crystal, symmetry, functional, cell volume per atom [Å^3/atom], measured
NbRuN, P4/nmm, AM05, 11.9, -
Y4Ni2SiGe3, Cm, PET-OMat-S (machine-learned potential), 19.7, -
HfNiGe, Pnma, PET-OMat-S (machine-learned potential), 15.4, -
CsLaTeS, P1, r²SCAN, 38.4, -
Cd4HgS4Te, Cm, Stillinger-Weber (force field), 26.5, -
La3Rh2AgIn3, P-62m, r²SCAN, 24.0, -
Ba2N6BrCl, Pm, mBEEF, 20.9, -
K4ZnSb2, R-3m, GGA-PBEsol, 41.6, -
Ti2Se3, P21/m, r2SCAN+D3(BJ), 20.0, -
β-ZrMo2O8, -, GGA-PBEsol, 12.9, volume = 13.00 Å³/atom (diffraction)
NaLiTeF6, P312, r²SCAN, 13.1, -
Li6UO6, R-3m, MACE-MPA-0 (machine-learned potential), 11.9, volume = 11.35 Å³/atom (diffraction)
Nb2GaC MAX phase, -, GGA-PBEsol, 14.2, -
YSc3CNS2, C2/m, GGA-PBEsol, 15.3, -
Sb4SeTe5, Imm2, r²SCAN, 31.0, -
Fe3Co8NiPd, Cm, SevenNet-0 (machine-learned potential), 11.3, -